Formula, Symmetry, System, Theory, Remark, Result, experiment
Sn₂NbTiAs₂, P4mm, -, PBEsol+DMFT, -, calculated E_gap 0.0 eV, -
silicon diselenide, P3̄m1, +1.5% (0001) biaxial strain, PBEsol+D3(BJ), -, hole effective mass (harmonic mean over directions) 0.393 m₀, -
Ni₂IrTa, P4/mmm, in the unit cell of TaCoNi₂, AM05, -, magnetic moment 0.0 μ_B/atom, -
CuY₃Se₆, P1̄, "[001] axis strained by +3%, remaining dimensions unchanged", LDA, -, calculated E_gap 0.0 eV, -
CH₇N₇O₄, Pc, -, HSE06+D3(BJ), doubtful: the cell isn't fully relaxed, cell volume per atom 9 A^3/atom, "volume = 9.59 Å³/atom (293 K, diffraction)"
Ni₃RuV₂, P4/mmm, -, r²SCAN, -, E_f 0.0 eV atom⁻¹, -
CrCo2Ge, Fm-3m, -4.5% biaxial strain in the (110) plane, PBEsol+DMFT, -, largest long-lived d-shell local moment in the paramagnetic state 2.399 μB; max. instantaneous d moment 2.908 μB, -
Al₅NiCoTi₄, Pm, -3% (010) biaxial strain, HISS, -, calculated E_gap 0.0 eV, -
RuCoNi2Al6, P3m1, -, PBEsol, -, c33 291.2 GPa; c44 74.50 GPa; VRH Poisson's ratio 0.282; polycrystalline P-wave velocity 6.843 km/s; transverse sound velocity vt of the polycrystalline aggregate 3.768 km/s; Debye temperature from elastic constants 519.7 K, -
SnAu₆Pd, I4/mmm, -, HSE06, without LO-TO splitting, maximum zone-center phonon frequency (no LO-TO splitting) 143 cm^-1, -
Zn₂Ni₄TiGe, P4/mmm, -, HSE06, -, calculated E_gap 0.0 eV, -
MoMn₂N, R3m, -, r²SCAN, -, electronic density of states near the Fermi level (within about 0.2 eV) 0.766 states/eV per atom; average band velocity magnitude at EF 2.655 10⁵ m/s; spin polarisation near the Fermi level -15.59 %; highest spin moment of any atom 2.719 μB, -
Sn₂WS₅Se, P3m1, -, vdW-DF3-opt2, -, cell volume per atom 22 A^3/atom, -
Zn2SSe, R3m, at 4.5 GPa, r²SCAN, -, calculated E_gap 2.3 eV, -
Sb₄Te₄Se₃S, P1, -, HSE12s, -, calculated E_gap 0.0 eV, -
Al₂NiSr, Cmcm, -, HSE06, -, electronic density of states near the Fermi level (within about 0.2 eV) 0.391 states/eV per atom, -
C8H8N4O2, P21/c, -, HSE06+D3, -, calculated E_gap 5.6 eV, -
Mo₂Lu₂C₃, C2/m, -1.5% (001) biaxial strain, PET-OMat-S (machine-learned potential), -, cell volume per atom 14 A^3/atom, -
β-ditantalum nitride, -, -1.5% (0001) biaxial strain, PET-OMat-S (machine-learned potential), -, energy difference ΔE with respect to the unstrained lattice 8.289 meV per atom; average in-plane stress (σxx + σyy)/2 (tensile > 0) -6.705 GPa, -
LaMg₂As₂, P3̄m1, +3% (0001) biaxial strain, PET-MAD-S 1.6 (machine-learned potential), -, cell volume per atom 25 A^3/atom, -
MoTiHf₄, Amm2, pressurized to 4 GPa, PBEsol+DMFT, -, calculated E_gap 0.0 eV, -
AlNiPtRu, F4̄3m, -, RPA@r²SCAN, doubtful: it includes the strain energy of another functional's geometry, E_f -0.2 eV atom⁻¹, -
Al₃Y₉SO₂, P3̄m1, -, r²SCAN, -, cell volume per atom 23 A^3/atom, -
rhombohedral silver bismuth selenide, R3̄m, pressurized to 6 GPa, r²SCAN+rVV10, -, photon energy at which the absorption coefficient reaches 10 μm⁻¹ 1.596 eV; reflectance at 589 nm 60.66 %; optical constant n at 589 nm 6.893; k (589 nm) 2.792; optical constant n at 193 nm 1.073; k (193 nm) 1.617, -
Mo₃Ti₄, C2/m, "(100)-plane biaxial strain: +3%, cell clamped out of plane", SevenNet-l3i5 (machine-learned potential), -, energy difference ΔE with respect to the unstrained lattice 28.12 meV per atom; average in-plane stress (σxx + σyy)/2 (tensile > 0) 8.772 GPa, -
UGe2, Cmmm, +1.5% biaxial strain in the (100) plane, LDA, -, magnetic moment 0.5 μ_B/atom, "unstrained UGe2 (orthorhombic, ferromagnetic, Cmmm): saturation moment per atom = 0.4667 μB"
niobium ditelluride, P6₃/mmc, -, rev-vdW-DF2, -, electronic density of states near the Fermi level (within about 0.4 eV) 0.660 states/eV per atom, -
Ga₉Mn₃Y, C2/m, -, PET-OMat-S (machine-learned potential), -, cell volume per atom 16 A^3/atom, -
W3CoNi4, P4/mmm, -, PET-OMat-S (machine-learned potential), -, E_f 0.1 eV atom⁻¹, -
AgCo₇Nb₃Ti, R3m, -, PET-OMat-S (machine-learned potential), -, bulk modulus B0 178 GPa, -
VMoS₃Se, Pm, -, rVV10, -, bulk modulus B0 53 GPa, -
Zn₂SrK₂S₄, C2/m, -, HSE06, -, calculated E_gap 3.3 eV, -